Calculated properties

## GaAlO3 (R3m), +1.6% biaxial strain parallel to (11-20)
GW (G0W0@PBE) results
calculated band gap: 4.9 eV
measured: GaAlO3 (alloy, R-3c): band gap 6.45 eV (film, XPS energy-loss onset)

## Os2FeSn (Fm-3m)
DFT (r2SCAN) results
density of states within about 0.2 eV of the Fermi level: 0.538 states/eV per atom
mean Fermi velocity: 4.401 10⁵ m/s
spin polarisation near the Fermi level: 42.56 %
largest spin moment on one atom: 3.269 μB

## HfTi2VN4 (P2/m), fixed HfTi2NbN4 cell
DFT-LDA results
net magnetic moment: 0.1 μB per atom

## SrPbZr2O6 (Amm2)
DFT (PBEsol) results
density: 6.780 g/cm³
mean distance to the nearest neighbour: 2.148 Å
lattice constant a: 4.146 Å
lattice constant b: 8.201 Å
lattice constant c: 8.259 Å
mean distance from the Sr site to its 8 nearest neighbours: 2.742 Å

## CaMgW2Se8 (I-4)
DFT (PBEsol) results
lattice constant a: 6.164 Å
lattice constant c: 16.44 Å
density: 5.656 g/cm³
mean distance to the nearest neighbour: 2.415 Å

## ZrPtSi4 (Amm2), at a pressure of 12 GPa
WC results
density of states within about 0.2 eV of the Fermi level: 0.441 states/eV per atom

## β-silicon nitride, -1.6% biaxial strain parallel to (0001)
DFT (r2SCAN) results
lowest optical phonon at the zone centre (negative if imaginary): 173.6 cm⁻¹
mean electronic relative permittivity: 3.983
measured: unstrained Si3N4 (P63/m): electronic permittivity 4

## Ru5Pt3 (P-6m2), +1.6% biaxial strain in the (0001) plane
DFT (PBEsol) results
density of states within about 0.2 eV of the Fermi level: 1.138 states/eV per atom
energy relative to the unstrained cell: 12.24 meV/atom
mean in-plane stress, positive in tension: 8.550 GPa

## AgPt2SbO4 (Immm)
rSCAN results
density of states within about 0.2 eV of the Fermi level: 0.758 states/eV per atom

## beta-gallium selenide (P63/mmc)
PBEsol+D3(BJ) results
remark: without LO-TO splitting
highest zone-center phonon frequency: 313 cm⁻¹
measured: highest zone-centre phonon 306.4 cm⁻¹ (hexagonal layered (beta), single crystal, Raman scattering)

## lead hafnate (PbHfO3) (R3m)
DFT (PBE) results
volume: 15 Å³ per atom
measured: PbHfO3 (Pbam): volume 13.97 Å³/atom (diffraction)

## WSeTe (Pnma)
r2SCAN+rVV10 results
remark: doubtful: it includes the strain energy of another functional's geometry
formation energy: -0.3 eV per atom